Computed values

[GGA-PBEsol] YNi3AlB (space group P6/mmm, No. 191): density of states within about 0.4 eV of the Fermi energy = 0.607 states/eV per atom
[SevenNet-l3i5 (machine-learned potential)] Sr2Ag4In3Al (space group P-4m2, No. 115), neutral antisite silver on the indium sublattice (Ag_{In}) (4-fold site), vs. pure elements, 30 atoms/cell: defect formation enthalpy ΔHf = 0.49 eV
[r²SCAN] Ca4MgNbO6 (space group C2/m): average nearest-neighbor distance around Mg (CN = 6) = 2.230 Å, average nearest-neighbor distance around Ca (CN = 6) = 2.383 Å
[WC] BaSrCu2S2F2 (space group P4mm, No. 99), neutral fluorine vacancy defect (Vac_{F}), supercell size: 32 atoms (remark: doubtful: a missing or small moment may come from starting with too little spin, or none): total magnetic moment per cell = 0.001 μB, maximum local spin moment = 0.000 μB
[SG4] Y3Au2Ga (space group P4/mmm, No. 123), (110) surface plane, 5.0 Å slab: density of states within about 0.2 eV of the Fermi energy = 1.332 states/eV per atom
[PET-OMat-S (machine-learned potential)] La2Rh2Ga (space group Cmce, No. 64) (remark: without LO-TO splitting): top zone-centre optical mode = 229 cm⁻¹
[rVV10] PuI3 (space group Cmcm), sheet, 2 layers: average nearest-neighbor distance = 3.200 Å, distance between the outermost atomic planes = 12.04 Å, average layer spacing d_avg = 7.087 Å
[HSE06] Zr8N3O2 (space group C2/m, No. 12), (110) surface plane, 5.5 Å slab: work function = 3.10 eV
[HISS] Ga4GeSb2Te (space group I-42m), (100) surface, 12.1 Å film: computed minimum direct band gap = 0.970 eV
[GGA-PBEsol] TlHF2, film with its surfaces parallel to the (100) planes, thickness ≈ 9 Å, indices referred to the ordered cell, Br substituted for the outermost F: distance between the outermost atomic planes = 9.389 Å, nearest-neighbour distance from a substitution site to the rest of the slab = 1.893 Å
[r2SCAN+rVV10] BaV3O8 (space group P21/m, No. 11), manganese-on-vanadium substitution (Mn_{V}) (site 1 of 3), 1/12 substitution: total magnetic moment per cell = 6 μB, maximum local spin moment = 2.474 μB
[GGA-PBEsol] ZrTe (space group P-6m2, No. 187): cell volume per atom = 23.3 A^3/atom [expt.: volume 23.68 Å³/atom (diffraction)]